First-principles data

| Formula | Symmetry | Case | Method | Remark | Result | expt. |
|---|---|---|---|---|---|---|
| rock salt KBr | #225 | - | PBE | - | shear modulus (VRH average) 7.51 GPa; polycrystalline Young's modulus (Hill) 19.02 GPa; C11 30.51 GPa; C12 5.06 GPa; C44 5.20 GPa | shear modulus = 7.9 GPa (298 K, Hill average of single-crystal elastic constants, ultrasonic), Young's modulus = 27 GPa, C11 = 35 GPa (NaCl type, single crystal), C12 = 5.6 GPa (single crystal, extrapolated to 0 K), C44 = 5.11 GPa (3 K, ultrasonic pulse-echo overlap) |
| Ga2InAs2Sb | #119 | - | PBEsol | - | shear modulus (VRH average) 31.99 GPa; polycrystalline Young's modulus (Hill) 80.97 GPa; C11 105.2 GPa; C12 23.80 GPa; C13 42.85 GPa; C33 88.36 GPa | - |
| hcp Sc | - | - | PET-OMAD-S (machine-learned potential) | - | shear modulus (VRH average) 25.23 GPa; polycrystalline Young's modulus (Hill) 64.49 GPa; C11 81.87 GPa; C12 30.79 GPa; C13 32.77 GPa; C33 78.96 GPa | shear modulus = 29.4 GPa (α, hcp, 300 K), Young's modulus = 74.4 GPa (α, 300 K), C11 = 99.3 GPa (α, hcp, 300 K), C12 = 44.8 GPa (single crystal, 300 K), C13 = 29.4 GPa (single crystal), C33 = 107 GPa (hcp, 300 K) |
| Mg3PbS4 | Pm-3m | - | MACE-MPA-0 (machine-learned potential) | - | shear modulus (VRH average) 33.21 GPa; polycrystalline Young's modulus (Hill) 83.73 GPa; maximum zone-centre phonon frequency ω_max of the modelled cell 233.3 cm⁻¹; PbS–MgS mixing energy (Fm-3m endmembers as reference) 169.4 meV per atom; polycrystalline Poisson's ratio ν (Hill average) 0.261; vL (polycrystal) 5.000 km s⁻¹ | - |
| HfZr2C2N | #156 | - | PET-OMAD-S (machine-learned potential) | - | shear modulus (VRH average) 158.7 GPa; polycrystalline Young's modulus (Hill) 386.9 GPa; C11 433.5 GPa; C12 120.2 GPa; C13 138.4 GPa; C33 406.8 GPa | - |
| ScInN2 | P-4m2 | - | PET-MAD-S 1.6 (machine-learned potential) | - | shear modulus (VRH average) 49.20 GPa; polycrystalline Young's modulus (Hill) 131.7 GPa; C11 230.7 GPa; C12 62.17 GPa; C13 116.8 GPa; C33 167.3 GPa | - |
| HfZrV2N4 | #65 | - | PET-OMat-S (machine-learned potential) | not the ground state | shear modulus (VRH average) 134.9 GPa; polycrystalline Young's modulus (Hill) 340.9 GPa; polycrystalline Poisson's ratio ν (Hill average) 0.263; vL (polycrystal) 7.095 km s⁻¹; aggregate shear-wave velocity VS 4.022 km s⁻¹; Debye temperature from elastic wave velocities 605.3 K | - |
| NbP | #109 | under 6 GPa pressure | PBEsol | - | shear modulus (VRH average) 120.5 GPa; polycrystalline Young's modulus (Hill) 307.3 GPa; C11 380.8 GPa; C12 193.3 GPa; C13 156.5 GPa; C33 301.1 GPa | NbP (tetragonal non-centrosymmetric, I41md) at ambient pressure: C11 = 350 GPa (single crystal, 77 K, ultrasound pulse-echo); NbP (tetragonal, I41md) at ambient pressure: C33 = 280 GPa (1.8 K, ultrasound pulse-echo with density) |
| AgGaTe2 | I-42d | - | PBEsol | - | shear modulus (VRH average) 18.11 GPa; polycrystalline Young's modulus (Hill) 48.38 GPa; C11 65.73 GPa; C12 41.69 GPa; C13 41.50 GPa | - |
| BeZn2S3 | P3m1 | - | PET-OMat-S+D3(BJ) (machine-learned potential) | - | shear modulus (VRH average) 38.75 GPa; polycrystalline Young's modulus (Hill) 100.4 GPa; C11 137.7 GPa; C12 52.90 GPa; C13 47.26 GPa; C33 165.8 GPa | - |
| cubic SrF2 | #225 | - | PBEsol | - | shear modulus (VRH average) 34.69 GPa; polycrystalline Young's modulus (Hill) 89.84 GPa; C11 125.8 GPa; C12 46.58 GPa; C44 31.74 GPa | shear modulus = 35 GPa (cubic, polycrystal, 293 K), Young's modulus = 85 GPa (single crystal), C11 = 125 GPa (single crystal, 298 K, adiabatic), C12 = 43.05 GPa (fluorite, single crystal, 300 K, ultrasonic), C44 = 31.28 GPa (fluorite, single crystal, 300 K, ultrasonic) |
| SrZn2N2 | P-3m1 | - | PET-OMAD-S (machine-learned potential) | - | shear modulus (VRH average) 82.28 GPa; polycrystalline Young's modulus (Hill) 201.0 GPa; C11 222.2 GPa; C12 56.76 GPa; C13 73.87 GPa; C33 231.2 GPa | - |
| SrCa3S4 | #221 | - | PET-OMAD-S (machine-learned potential) | - | shear modulus (VRH average) 37.73 GPa; polycrystalline Young's modulus (Hill) 92.63 GPa; maximum zone-centre phonon frequency ω_max of the modelled cell 266.4 cm⁻¹; CaS–SrS mixing energy (Fm-3m endmembers as reference) 23.65 meV per atom; polycrystalline Poisson's ratio ν (Hill average) 0.227; vL (polycrystal) 6.002 km s⁻¹ | - |
| CaRu2As2 | #139 | - | PET-OMAD-S (machine-learned potential) | - | shear modulus (VRH average) 55.53 GPa; polycrystalline Young's modulus (Hill) 141.3 GPa; C11 205.4 GPa; C12 71.79 GPa; C13 65.13 GPa; C33 135.3 GPa | - |
| Ca3MgS4 | #221 | - | PET-OMAD-S (machine-learned potential) | - | shear modulus (VRH average) 42.25 GPa; polycrystalline Young's modulus (Hill) 103.1 GPa; maximum zone-centre phonon frequency ω_max of the modelled cell 279.7 cm⁻¹; CaS–MgS mixing energy (Fm-3m endmembers as reference) 45.52 meV per atom; polycrystalline Poisson's ratio ν (Hill average) 0.220; vL (polycrystal) 6.643 km s⁻¹ | - |
| InI | #194 | - | PBEsol | - | shear modulus (VRH average) 5.17 GPa; polycrystalline Young's modulus (Hill) 14.07 GPa; C11 17.78 GPa; C12 13.78 GPa; C13 18.52 GPa | - |
| BeZnSeTe | #156 | -1% (0001) biaxial strain | PBEsol | - | shear modulus (VRH average) 34.43 GPa; polycrystalline Young's modulus (Hill) 88.25 GPa; C11 117.2 GPa; C12 46.48 GPa; C13 33.94 GPa | - |
| hcp Mg | - | - | PET-OMat-S (machine-learned potential) | - | shear modulus (VRH average) 19.68 GPa; polycrystalline Young's modulus (Hill) 48.84 GPa; C11 59.50 GPa; C12 19.12 GPa; C13 17.31 GPa; C33 56.56 GPa | shear modulus = 17.7 GPa (hexagonal), Young's modulus = 45 GPa (hcp, 298 K), C11 = 59.7 GPa (experimental value quoted from the AIP Handbook), C12 = 26.2 GPa (experimental value quoted from the AIP Handbook), C13 = 21.4 GPa (hexagonal, single crystal, 298 K), C33 = 61.5 GPa (hexagonal, single crystal, 298 K, adiabatic) |
| MgZnSe2 | #166 | - | PBEsol | - | shear modulus (VRH average) 35.25 GPa; polycrystalline Young's modulus (Hill) 91.07 GPa; C11 124.1 GPa; C12 51.76 GPa; C13 42.95 GPa | - |
| YAl2 | #227 | - | PET-OMAD-S (machine-learned potential) | - | shear modulus (VRH average) 55.86 GPa; polycrystalline Young's modulus (Hill) 134.0 GPa; C11 156.0 GPa; C12 33.66 GPa; C44 52.57 GPa; polycrystalline Poisson's ratio ν (Hill average) 0.200 | C11 = 171 GPa |
| InGaBAs3 | Imm2 | - | PET-OMat-S (machine-learned potential) | - | shear modulus (VRH average) 38.54 GPa; polycrystalline Young's modulus (Hill) 97.72 GPa; polycrystalline Poisson's ratio ν (Hill average) 0.268; Vickers hardness predicted by an empirical model 5.820 GPa; vL (polycrystal) 4.781 km s⁻¹; aggregate shear-wave velocity VS 2.693 km s⁻¹ | - |
| InGaAlAs3 | Imm2 | - | PET-OMAD-S (machine-learned potential) | - | shear modulus (VRH average) 30.32 GPa; polycrystalline Young's modulus (Hill) 78.05 GPa; polycrystalline Poisson's ratio ν (Hill average) 0.287; Vickers hardness predicted by an empirical model 4.578 GPa; vL (polycrystal) 4.543 km s⁻¹; aggregate shear-wave velocity VS 2.482 km s⁻¹ | - |
| CaNiCl3 | Pm-3m | - | MACE-MPA-0 (machine-learned potential) | - | shear modulus (VRH average) 9.75 GPa; polycrystalline Young's modulus (Hill) 27.55 GPa; C11 74.82 GPa; C12 41.99 GPa; C44 6.78 GPa; polycrystalline Poisson's ratio ν (Hill average) 0.413 | - |
| rock salt CaSe | #225 | - | PBEsol | - | shear modulus (VRH average) 35.06 GPa; polycrystalline Young's modulus (Hill) 86.01 GPa; C11 119.6 GPa; C12 18.90 GPa; C44 27.41 GPa | - |